First-principles data

- tetragonal CdZn4S5 (space group I-4): DFT-r2SCAN calculated minimum direct energy gap 2.38 eV [measured: CdZn4S5 (alloy, F-43m): band gap = 3.25 eV (film, 190 nm, optical absorption)]
- PtF4(100)/Si2N2O(100): r2SCAN+rVV10 minimum distance across the interface d_min 1.57 Å
- RhF3(01-12)/trigonal SiO2(10-10): r2SCAN+rVV10 minimum distance across the interface d_min 1.64 Å
- SiGe(110)/CaTiO3(001) heterointerface: r2SCAN+rVV10 with HSE06 band edges valence band offset of SiGe with respect to CaTiO3 3.85 eV, conduction band offset of SiGe with respect to CaTiO3 0.931 eV
- AlAs1−xPx (x = 0.1875)/AlxGa1−xAs (x = 0.9375) heterojunction, coherently strained to (001)-oriented GaAs: HSE06+SOC conduction band offset of Al0.9375Ga0.0625As with respect to AlAs0.8125P0.1875 0.126 eV, valence band offset of AlAs0.8125P0.1875 with respect to Al0.9375Ga0.0625As -0.117 eV, calculated energy gap of AlAs0.8125P0.1875 1.96 eV, calculated energy gap of Al0.9375Ga0.0625As 1.97 eV
- SmSF(001)/SrMoO4(001): r2SCAN+rVV10 interfacial work of separation 1.09 J m⁻², minimum distance across the interface d_min 2.43 Å, interface dipole Δ 1.02 eV
- Cu(100)/TiSi2(010) [Fddd]: r2SCAN+rVV10 interfacial work of separation 3.24 J m⁻², minimum distance across the interface d_min 2.30 Å, contact potential Vc 0.298 eV
- NiSi(011)/YOF(0001): r2SCAN+rVV10 minimum distance across the interface d_min 1.81 Å, interface dipole Δ 1.92 eV
- WP2(010)/LuMg(100): r2SCAN+rVV10 interfacial work of separation 4.11 J m⁻², minimum distance across the interface d_min 2.46 Å, contact potential Vc 1.76 eV
- AlxGa1−xN (x = 0.375)/InxAl1−xN (x = 0.125) heterojunction, coherently strained to (0001)-oriented AlN: HSE06+SOC (remark: this method failed a lab check: barrier for holes) valence band offset of Al0.375Ga0.625N with respect to In0.125Al0.875N 0.188 eV
- 1L-WSTe/1L-MoSTe: r2SCAN+rVV10 E_bind 18.1 meV/Å², interlayer spacing 3.97 Å, interface dipole Δ -0.0251 eV
- orthorhombic Nb4B3C2 (space group Cmcm): DFT-r2SCAN net magnetization 0.00 μB/atom
- PdTe(10-10)/AlGaN2(100) [wurtzite (11-20)]: r2SCAN+rVV10 with HSE06 band edges (remark: this method failed a lab check: a barrier's change between two metals on one substrate) φBn 2.12 eV, φBp 2.27 eV
- CuBS2(101)/Ba2ZnBi2(010): r2SCAN+rVV10 interfacial work of separation 0.948 J m⁻², minimum distance across the interface d_min 2.51 Å, interface dipole Δ 1.34 eV
- cubic HfTaRe2 (space group Fm-3m): DFT-r2SCAN bulk modulus 258 GPa
- PaAs(100)/InGaAs2(001) [zincblende (100)]: r2SCAN+rVV10 with HSE06 band edges (remark: this method failed a lab check: a barrier's change between two metals on one substrate) φBn -0.0824 eV, φBp 0.641 eV